Computed values

crystal	symmetry	case	functional	volume [Å^3/atom]	measured
SrMgSe2	#166	(0001) plane strained biaxially by +1.5%	LDA	24.4	-
LuY2N3	#44	-	r2SCAN	17.7	-
CdSnBi2	#122	-	PET-OMAD-S (machine-learned potential)	37.4	-
K2OsO2Cl4	#139	-	PBEsol	23.3	volume = 23.76 Å³/atom (diffraction)
Al3BN3P	#156	-	PBEsol+D3(BJ)-ATM	10.8	-
Cs5AuO2S	#123	-	SevenNet-l3i5 (machine-learned potential)	38.6	-
chalcopyrite AgInSe2	-	-	AM05	27.6	volume = 27.00 Å³/atom (diffraction)
ordered CuIn0.5Ga0.5Te2	#121	-	PBEsol	28.1	-
ZnSiO3	#38	-	HSE06	13.1	ZnSiO3 (C2/c): volume = 11.05 Å³/atom (diffraction)
ordered CdSnAs0.5Sb1.5	#5	under uniaxial strain of -1.5% in the [100] direction	B3LYP+SOC	34.8	-
CdInBiTe	#160	-	r2SCAN	37.0	-
Y2SiBr2	#166	-	LDA	26.3	-
HfS2	#62	-	optB88-vdW	17.8	-
C15 TiCr2	-	(001) plane strained biaxially by +1.5%	HSEsol	12.8	unstrained TiCr2 (P63/mmc): volume = 14.05 Å³/atom (diffraction)
Ta2Pb	#63	-	r2SCAN	19.6	-
Ga2BNP2	#8	-	LDA	13.8	-
Cd4SeO3	P-43m	-	vdW-DF-cx	18.6	-
W2MoGeC4	#156	-	PBEsol	12.4	-
Ti5S4	#87	-	vdW-DF3-opt1	16.0	-
LiCa2AsO	#123	-	r2SCAN	17.9	-
InAu2AsS4	P1	-	PBEsol	23.8	-
ordered In0.4Ga0.6As0.4Sb0.6	#160	-	HSE06	28.9	-
TaNi5	#65	(001) plane strained biaxially by -1.5%	r2SCAN	11.3	-
SrMoO4	#15	-	r²SCAN+D3(BJ)-ATM	14.4	SrMoO4 (I41/a): volume = 14.59 Å³/atom (diffraction)